Calculated properties

In experiments on Se0.5Te0.5 (alloy, P3121), the optical gap is 0.75 eV (approximate, nominal composition, optical absorption). We ran revPBE0 on TeSe (P1) (remark: doubtful: the step to a band edge, which was taken from another method's bands, may not hold here) and found that its calculated band gap is 1.8 eV. When Sr6In2O (Fm-3m) is calculated with MACE-MPA-0 (machine-learned potential), the volume is 34 Å³ per atom. When CrAl3 (I4/mmm) (+2% [001] uniaxial strain, lateral dimensions fixed) is calculated with SOGGA11 (remark: not the ground state), the magnetic moment is 0.5 μB per atom. In experiments on unstrained YVO4 (I41/amd), the volume is 13.28 Å³/atom (diffraction). When scheelite-type yttrium vanadate (I4_1/a) ([001] axis strained uniaxially by -3%) is calculated with r²SCAN, the volume is 12 Å³ per atom. We ran GGA-PBEsol on FeAsO4 (iron(III) arsenate) (C2) (same cell size and shape as FePO4) and found that its magnetic moment is 0.0 μB per atom. When AsSb (R3m) is measured, the band gap is 0 eV (metallic, no gap). We ran HSE12s on AsSb (P6_3/mmc) and found that its calculated band gap is 0.0 eV. When In3ScO6 (R-3) is calculated with r²SCAN, the electron effective mass is 0.27 electron masses. When PdTe2Br6 (P-1) (under 6 GPa pressure) is calculated with r2SCAN+D3(BJ), the hole mass (harmonic mean over directions) is 0.584 m_e.